tetragonal Sc2HfInC (scandium hafnium indium carbide) in P4/mmm, #123, +1.5% uniaxial strain along [110] | HSE06 | calculated E_gap: 0.0 eV
hexagonal TaNiP (tantalum nickel phosphide) in P63/mmc, #194 | LDA | density of electronic states g(E) within roughly 0.2 eV on either side of the Fermi level: 0.333 states/eV per atom
tetragonal Ti3In2Al intermetallic in P4/mmm, #123, on the lattice of Sc3In2Al | PBEsol (remark: doubtful) | Drude plasma frequency for light polarized along c: 2.112 eV
tetragonal V4Fe3Co3Al2 intermetallic in I4/mmm, #139 | PBEsol | bulk modulus B: 218 GPa
monoclinic CoCu5 intermetallic in P2/m, #10 | r²SCAN | density of electronic states g(E) within roughly 0.4 eV on either side of the Fermi level: 0.382 states/eV per atom | spin polarization P close to the Fermi level: -21.10 % | max. Γ phonon freq. (computed cell): 269.2 cm⁻¹ | maximum site-projected spin moment: 1.869 μ_B
monoclinic LiHg2TlSeS3 in Cm, #8 | PBEsol | formation enthalpy: -0.4 eV per atom
cubic Ba4S3Se in Pm-3m, #221, on the lattice of Sr4S3Se | WC | calculated E_gap: 1.6 eV
hexagonal TiPtIn intermetallic in P63/mmc, #194 | LDA | formation enthalpy: -0.6 eV per atom
MgLa2Y in P4mm, +1.6% biaxial strain in the (001) plane, other dimensions held | PBEsol | density of electronic states g(E) within roughly 0.2 eV on either side of the Fermi level: 1.287 states/eV per atom | ⟨vF⟩: 2.808 10⁵ m/s | E_strained − E_unstrained: 3.459 meV atom⁻¹ | average in-plane stress (tensile positive): 1.081 GPa
tetragonal AgCu2AlS4 (silver copper aluminum sulfide) in I-42m, #121 | r²SCAN | formation enthalpy: -0.6 eV per atom
La2CdSi in Pmmm | MS-B86bl | calculated E_gap: 0.0 eV
tetragonal BaPdInZn2 intermetallic in I4mm, #107 | SG4 | cell volume per atom: 23 A^3/atom
AlB2-type HfB2 in P6/mmm, #191 | r2SCAN+rVV10 | cell volume per atom: 10 A^3/atom; vs experiment: volume = 9.90 Å³/atom (diffraction)
Pd3Se2 in R32, at 2.5 GPa | r²SCAN | lattice constant a: 6.411 Å | lattice parameter c: 7.777 Å | D_calc: 8.588 g cm⁻³ | ⟨dNN⟩: 2.522 Å | minimum distance from Pd to its nearest neighbors: 2.522 Å | first-shell Pd bond distance (max.): 2.773 Å
CsRbCd2Bi2 in P4mm | r2SCAN-L | calculated E_gap: 0.0 eV
Ge3Si in Pmma | GFN1-xTB (tight binding) | cell volume per atom: 24 A^3/atom
trigonal WHfVO6 (tungsten hafnium vanadium oxide) in P312, #149 | HISS (remark: not the ground state) | total magnetic moment per atom: 0.3 μB/atom
rhombohedral Os3RuSe8 (osmium ruthenium selenide) in R-3, #148 | LDA (remark: doubtful: it includes the strain energy of another functional's geometry) | formation enthalpy: -0.3 eV per atom
trigonal BaLaAu2Zn2 intermetallic in P-3m1, #164 | r²SCAN | cell volume per atom: 26 A^3/atom
trigonal Nb2Ta2CN3 in P3m1, #156 | PBEsol | density of electronic states g(E) within roughly 0.2 eV on either side of the Fermi level: 0.518 states/eV per atom | modulus of rigidity (Hill average): 210.4 GPa | isotropic Young's modulus in the Voigt–Reuss–Hill (VRH) scheme: 520.9 GPa | elastic stiffness constant C11: 557.6 GPa | elastic stiffness constant C12: 220.9 GPa | elastic stiffness constant C13: 164.7 GPa
4H-SnS2, +5.4% shear strain between [0001] and [1-100] | HSE06+D3 (remark: doubtful: the result may have an error that comes from the set-up or the analysis) | wavenumber of the lowest-lying optical phonon at the Brillouin zone centre (negative if imaginary): 11.19 cm⁻¹
Ba2IrNiO6 in I4/mmm, on the lattice of Sr2IrNiO6 | PBEsol | spin polarization P close to the Fermi level: 39.54 %
monoclinic LiTl4Br3I2 in C2/m, #12 | optB86b-vdW | calculated E_gap: 2.4 eV
monoclinic CaGeP2O8 in C2/m, #12 | PBEsol | cell volume per atom: 12 A^3/atom; vs experiment: CaGeP2O8 (C2/c): volume = 11.48 Å³/atom (293 K, diffraction)